| formula | space group | system | method | remark | result | experimental value |
|---|---|---|---|---|---|---|
| LaCu<sub>2</sub>Ga | No. 194 | - | mBEEF | - | formation energy -0.40 eV per atom | - |
| ZrFe<sub>2</sub>In | No. 123 | - | MS0 | doubtful | volume 16.6 Å³ per atom | - |
| Pd2NiSi2 | P3m1 | - | MACE-MPA-0 (machine-learned potential) | - | volume 15.5 Å³ per atom | - |
| CrRh<sub>2</sub>S<sub>4</sub> | No. 227 | - | LDA (VWN) | - | net magnetic moment 0.00 μB per atom | - |
| Pb<sub>2</sub>CdSnS<sub>4</sub> | No. 25 | - | r2SCAN | - | volume 24.5 Å³ per atom | - |
| Hf<sub>2</sub>Pt<sub>3</sub>Si<sub>4</sub> | No. 164 | - | SCAN | - | density of states within about 0.2 eV of the Fermi level 0.359 states/eV per atom | - |
| Ba<sub>3</sub>ZrTi<sub>2</sub>O<sub>9</sub> | No. 25 | at 3 gigapascals | r2SCAN | - | volume 13.4 Å³ per atom | - |
| RuCo<sub>3</sub>Si<sub>8</sub> | No. 65 | at 8 gigapascals | r2SCAN | - | volume 12.6 Å³ per atom | - |
| Fe3Co3Pt4 | P3m1 | - | r2SCAN | - | formation energy -0.03 eV per atom | - |
| C<sub>2</sub>H<sub>12</sub>F<sub>6</sub>N<sub>2</sub>Si | No. 15 | at 3 gigapascals | HSE06+D3(BJ) | doubtful: this method may have relaxed the cell to another structure than the given one | computed smallest direct gap 9.497 eV; hole mass (harmonic mean over directions) 6.351 m_e | - |
| SbIr<sub>7</sub> | No. 225 | - | PBEsol | - | highest zone-centre vibration of the computed cell 206.9 cm⁻¹; Poisson's ratio (Hill average) 0.273; longitudinal speed of sound in a polycrystal 5.258 km/s; transverse speed of sound in a polycrystal 2.939 km/s; elastic Debye temperature 398.0 K | - |
| wurtz-stannite Ag<sub>2</sub>HgGeS<sub>4</sub> | No. 31 | - | LDA | doubtful: the gap is so narrow that the bands may be crossed or inverted | computed smallest direct gap 0.083 eV | - |
| Ag2Au6InSb | C2 | - | PBEsol | - | volume 18.0 Å³ per atom | - |
| HgMg2Zn2SeTe4 | Cm | -1% biaxial strain in the (010) plane | PBEsol | - | volume 29.7 Å³ per atom | - |
| Pd<sub>6</sub>SbTe<sub>2</sub> | No. 107 | ε<sub>biax</sub> = +1% in the (001) plane | r2SCAN+rVV10 | - | density of states within about 0.2 eV of the Fermi level 0.471 states/eV per atom; energy relative to the unstrained cell 0.655 meV/atom; mean in-plane stress, positive in tension 0.913 GPa | - |
| BaRhSi | P213 | -3% biaxial strain in the (110) plane, other dimensions held | r2SCAN | - | density of states within about 0.4 eV of the Fermi level 0.651 states/eV per atom; mean in-plane stress, positive in tension -5.436 GPa | - |
| HfZr<sub>3</sub>Ti<sub>3</sub>In | No. 156 | - | SOGGA | - | computed band gap 0.00 eV | - |
| C<sub>30</sub>H<sub>36</sub>Br<sub>2</sub>N<sub>2</sub>O<sub>4</sub> | No. 2 | at 0.5 gigapascals | r2SCAN+D3(BJ) | doubtful: two programs disagree under rVV10 | lattice constant a 4.459 Å; lattice constant c 17.96 Å | C30H36Br2N2O4 (P-1): a = 4.681, b = 8.334, c = 18.206 Å (153 K, X-ray diffraction, on the paper's own axes) |
| Ta5Rh | Cmmm | - | HSE06 | - | lowest optical phonon at the zone centre (negative if imaginary) 102.5 cm⁻¹ | - |
| In<sub>3</sub>ScO<sub>6</sub> | No. 148 | cell parameters taken from Y<sub>3</sub>ScO<sub>6</sub> | LAK | - | mean electron effective mass 0.25 electron masses | - |
| Y<sub>6</sub>Ga<sub>3</sub>O<sub>2</sub> | No. 139 | - | HSE06 | - | lowest optical phonon at the zone centre (negative if imaginary) 57.94 cm⁻¹ | - |
| Mo<sub>3</sub>VSe<sub>4</sub>Te<sub>4</sub> | No. 6 | - | r2SCAN+rVV10 | - | formation energy -0.52 eV per atom | - |
| CaIn2Sb | P4/mmm | - | PBEsol | without LO-TO splitting | highest zone-center phonon frequency 184 cm⁻¹ | - |
| Fe<sub>6</sub>BN<sub>2</sub> | No. 162 | at 15 gigapascals | r2SCAN | doubtful | volume 9.6 Å³ per atom | - |